{"compound": "ordered Zr0.5Ti0.5O2", "space_group": "P21", "method": "MACE-MPA-0+D3(BJ) (machine-learned potential)", "formation energy [eV/atom]": -3.35, "experimental value": "ZrTiO4 (orthorhombic alpha-PbO2 type, disordered, Pbcn): formation enthalpy = -2015 kJ/mol (powder, 298 K, oxide-melt solution calorimetry with tabulated oxide enthalpies)"}